HSE06 predicts that neutral zinc on the gallium site (ZnGa) in triclinic ZnGaAlSe₃Te in P1 (supercell of 35 atoms) has a calculated max. energy gap near E_F of 2.465 eV and a calculated highest occupied to lowest unoccupied eigenvalue gap of 0.000 eV.
MS-B86bl gives a phosphorus dopant on a selenium site (PSe) (site 1 of 3) in triclinic ordered RbSbS₀.₅Se₁.₅ in P1 (1 in every 12 substituted) a calculated max. energy gap near E_F of 1.230 eV and a calculated highest occupied to lowest unoccupied eigenvalue gap of 0.492 eV.
LC-ωPBE gives a carbon dopant on a nitrogen site (CN) in monoclinic Sc₃NO₃ in P2₁/m (1 in every 4 substituted) a calculated max. energy gap near E_F of 6.600 eV, a calculated highest occupied to lowest unoccupied eigenvalue gap of 6.600 eV, a net magnetic moment of the simulation cell (spin only) of 1 μ_B and a largest on-site spin moment of 0.548 μ_B.
HSE06+D3(BJ) predicts that a neutral sulfur monovacancy (VS) (6-fold site) in trigonal Bi₃TeS₂ in P3̄m1 (supercell of 48 atoms) has a calculated max. energy gap near E_F of 0.222 eV and a calculated highest occupied to lowest unoccupied eigenvalue gap of 0.222 eV.
HSE06 gives a phosphorus dopant on a silicon site (PSi) in monoclinic Ge₅Si in P2₁ (1 in every 4 substituted) a calculated max. energy gap near E_F of 0.892 eV and a calculated highest occupied to lowest unoccupied eigenvalue gap of 0.000 eV.
PBEsol predicts that a zinc dopant on a cadmium site (ZnCd) in tetragonal ordered RbMg₀.₅Cd₀.₅F₃ in P4/mmm (1 in every 4 substituted) has a calculated max. energy gap near E_F of 4.510 eV and a calculated highest occupied to lowest unoccupied eigenvalue gap of 4.510 eV.
DD-RSH-CAM gives monoclinic ordered Mg₀.₂₅Cd₀.₅Zn₀.₂₅O in P2/m a calculated max. energy gap near E_F of 2.969 eV and a calculated highest occupied to lowest unoccupied eigenvalue gap of 2.969 eV.
DD-r²SCANH predicts that a cadmium dopant on an indium site (CdIn) in orthorhombic YSc₂InN₄ in Cmmm (1 in every 6 substituted) has a calculated max. energy gap near E_F of 1.170 eV and a calculated highest occupied to lowest unoccupied eigenvalue gap of 0.000 eV.
DD-r²SCANH gives As substituting for Se in CsHg2InSe4 in I222 (1 in 16) a calculated max. energy gap near E_F of 2.389 eV, a calculated highest occupied to lowest unoccupied eigenvalue gap of 2.389 eV, a net magnetic moment of the simulation cell (spin only) of 1 μ_B and a largest on-site spin moment of 0.407 μ_B.
HSE12s gives cubic SrSiO₃ in Pm3̄m a calculated max. energy gap near E_F of 5.141 eV and a calculated highest occupied to lowest unoccupied eigenvalue gap of 5.141 eV.
PBEsol gives tetragonal LiAlH₄ in I4₁/a a calculated max. energy gap near E_F of 3.574 eV and a calculated highest occupied to lowest unoccupied eigenvalue gap of 3.574 eV.
HSE06 gives a phosphorus dopant on an oxygen site (PO) (site 1 of 3) in Ruddlesden–Popper Sr₃Ti₂O₇ (1 in every 28 substituted) a calculated max. energy gap near E_F of 1.498 eV, a calculated highest occupied to lowest unoccupied eigenvalue gap of 1.498 eV, a net magnetic moment of the simulation cell (spin only) of 1 μ_B and a largest on-site spin moment of 0.454 μ_B. Experiment gives undoped Sr3Ti2O7 (I4/mmm) a band gap of 3.14 eV (powder, UV-visible diffuse reflectance).
HSE06 predicts that a scandium dopant on a tungsten site (ScW) (next to 6 Se) in trigonal ordered W₀.₇₅Mo₀.₂₅Se₀.₇₅Te₁.₂₅ in P3m1 (1 in every 9 substituted) has a calculated max. energy gap near E_F of 0.228 eV and a calculated highest occupied to lowest unoccupied eigenvalue gap of 0.000 eV.
HSE06 gives Ti substituting for Cu (site 1 of 2) in Cu3PSe4 in Pmn21 (1 in 12) a calculated max. energy gap near E_F of 0.362 eV and a calculated highest occupied to lowest unoccupied eigenvalue gap of 0.000 eV. In experiments on undoped Cu3PSe4 (Pmn21), the band gap is 1.35 eV (optical band gap).
GW (G0W0@r²SCAN) gives a phosphorus dopant on an oxygen site (PO) (site 2 of 3) in monoclinic CsLi₂H₃O₃ in P2₁/m (doped with 16.7% phosphorus) (remark: doubtful) a calculated max. energy gap near E_F of 2.837 eV.
HSE06+D3(BJ) gives V2Te9 in C2/c (remark: doubtful: a missing or small moment may come from starting with too little spin, or none) a calculated max. energy gap near E_F of 0.845 eV and a calculated highest occupied to lowest unoccupied eigenvalue gap of 0.845 eV.